Simulation summary

Hf$_2$Nb$_5$Tc (P4/mmm, no. 123) / DFT (r2SCAN) / magnetization M 0.00 μ_B/atom
β-manganese dioxide (P4$_2$/mnm, no. 136) / r2SCAN+U / magnetization M 0.00 μ_B/atom
ordered InSe$_{0.25}$S$_{0.75}$ (Pmn2$_1$, no. 31) / r2SCAN+rVV10 / magnetization M 0.00 μ_B/atom
Cs$_2$PbZn (Cmcm, no. 63) / hybrid DFT (HSE06) / magnetization M 0.00 μ_B/atom
C15 GdFe2 (Fd-3m) / DFT (r2SCAN) / magnetization M 1.12 μ_B/atom; vs experimental value: saturation moment per atom = 1.309 μB (polycrystal, 5 K, SQUID magnetometry)
As$_4$SeTh$_5$ (I4/m, no. 87) / DFT (PBEsol) / magnetization M 0.00 μ_B/atom
Ca$_2$SnO$_4$ (calcium orthostannate) (Pbam, no. 55) / r2SCAN+rVV10 / magnetization M 0.00 μ_B/atom
SeTcTe (F-43m, no. 216) / r2SCAN+rVV10 / magnetization M 0.00 μ_B/atom
As$_3$Os (Im-3, no. 204) / DFT (r2SCAN) / magnetization M 0.00 μ_B/atom
Mg$_2$NiPtSr$_8$ (Imm2, no. 44) / DFT (r2SCAN) (remark: the magnetic order is undecided) / magnetization M 0.07 μ_B/atom
Na$_2$O$_{12}$Sb$_5$ (R3, no. 146) / DFT (r2SCAN) / magnetization M 0.00 μ_B/atom
O$_6$Pt$_2$Ti (P-31m, no. 162) / r2SCAN+U / magnetization M 0.00 μ_B/atom
AgGaO$_2$ (silver gallium oxide) (Pna2$_1$, no. 33) / DFT (r2SCAN) / magnetization M 0.00 μ_B/atom
AsBePSe$_2$SiZn$_2$ (Pmm2, no. 25) / DFT (r2SCAN) / magnetization M 0.00 μ_B/atom
Cu$_3$Ga$_2$Y (P6/mmm, no. 191) / DFT (r2SCAN) / magnetization M 0.00 μ_B/atom
Ge3As2Te6 (C2/m) / rev-vdW-DF2 / magnetization M 0.00 μ_B/atom
Mg$_3$As$_2$ (magnesium arsenide) (I4$_1$/acd, no. 142) / r2SCAN+rVV10 / magnetization M 0.00 μ_B/atom
AlCr$_2$MnV (R3m, no. 160) / DFT (r2SCAN) / magnetization M 0.00 μ_B/atom
orthorhombic Bi$_2$MoO$_6$ / DFT (r2SCAN) / magnetization M 0.00 μ_B/atom
PdPb3Bi2 (P4/nmm) / optB86b-vdW / magnetization M 0.00 μ_B/atom
Sc3SiSe2 (Immm) / r2SCAN+rVV10 / magnetization M 0.00 μ_B/atom
HfCu (Cm) / DFT (r2SCAN) / magnetization M 0.00 μ_B/atom
CdRu$_2$Ta (Fm-3m, no. 225) / r2SCAN+rVV10 / magnetization M 0.00 μ_B/atom
AsHLaPSi (Pca2$_1$, no. 29) / DFT (r2SCAN) / magnetization M 0.00 μ_B/atom